DFT results

CaCuF6 [R-3] / r2SCAN+D3(BJ)-ATM / electron spin polarization in an energy window around EF: 100 % / largest local magnetic moment (spin contribution): 0.658 μB
SrAuSF [P4/nmm] / r2SCAN / average electron effective mass: 0.35 m_e
HfTiCN [I41md] / r2SCAN+SOC / average DOS within approximately ±0.2 eV of the Fermi level: 0.289 states/eV per atom
MgCdSe2 [P-4m2] / HSE06 / heat of formation: -1.09 eV/atom
NiIr7 [Fm-3m] / HSE06 / computed Eg: 0.00 eV
TaMoS3Te [P3m1], -2% biaxial strain in the (0001) plane / r2SCAN+D3(BJ) (remark: doubtful: two programs disagree under rVV10) / magnetic moment per atom: 0.15 Bohr magnetons per atom
Cu3Co4Ge2 [P-3m1] / PET-OMat-S (machine-learned potential) / lowest zone-center optical phonon frequency (negative if imaginary): 88.70 cm⁻¹
RbAg2RhF6 [R-3], +1.6% biaxial strain in the (11-20) plane / r2SCANh / computed minimum direct band gap: 3.410 eV
K3SH [Pm-3m] / LDA / heat of formation: -0.88 eV/atom
ordered Rb0.5Na0.5MgAs [P4mm] / PBEsol / computed Eg: 0.79 eV
white tin (tin), (100) biaxial strain, ε = +1.2% / PET-OMat-S (machine-learned potential) / strain energy: 1.131 meV per atom / mean biaxial stress (tension positive): 0.516 GPa
AlB4N3P2 [R3m] / PET-OMAD-S (machine-learned potential) / lowest zone-center optical phonon frequency (negative if imaginary): 151.3 cm⁻¹
Ti2MoSi6 [C222] / r2SCAN / density: 4.842 g/cc / average nearest-neighbor distance ⟨dNN⟩: 2.536 angstrom / unit cell dimension a: 4.683 angstrom / b: 8.133 angstrom / c-axis lattice parameter: 6.487 angstrom / ⟨d⟩ from the Ti site to its 10 NNs: 2.650 angstrom
ordered Zn0.25Hg0.75S [Amm2] / BEEF-vdW (remark: without LO-TO splitting) / highest Γ-point phonon frequency: 284 cm⁻¹
Au2AgCuIn2 [P-4m2] / r2SCAN / heat of formation: -0.07 eV/atom
bismuth selenobromide [P63mc], (0001) biaxial strain, ε = +0.75% / LDA / computed minimum direct band gap: 1.119 eV [experimental value: BiSeBr (Pnma): smallest direct gap = 1.54 eV (film, room-temperature photoluminescence peak)]